First-principles data

Task: estimate the r2SCAN result for rhombohedral Mg<sub>2</sub>Ni<sub>3</sub>Be (space group R-3m, rhombohedral).
Answer: r2SCAN resistivity of a square wire of width 8 nm at room temperature 13.5 uOhm cm

Task: estimate the r2SCAN result for tetragonal ScAg<sub>4</sub> (space group I4/m, tetragonal).
Answer: D<sub>calc</sub> 8.92 g/cm3, decomposition energy ΔE<sub>d</sub> (compound minus competing phases) -12 meV/atom, atomisation energy per atom 3.29 eV/atom and density of states at the Fermi energy 0.36 per eV per atom

Task: estimate the r2SCAN+rVV10 result for SrHfS3 (space group Pnma).
Answer: hole effective mass in the heaviest direction 1.65 m₀, vertical energy spacing from the valence band edge to the next band below 0.23 eV, minimum energy separation to the next conduction band for states near the CBM 0.13 eV, minimum splitting between the top two valence bands near the VBM 0.06 eV, magnitude of the exchange splitting of the conduction band edge 0.00 eV and abs(E<sub>v</sub>↑ − E<sub>v</sub>↓) 0.00 eV

Experimentally, SrVO2(PO4) (P21/c) has a volume of 12.65 Å³/atom (diffraction).
Q: What does r2SCAN give for monoclinic SrVO<sub>2</sub>(PO<sub>4</sub>) (space group C2, monoclinic)?
A: The volume per atom is 13.3 Å3/atom.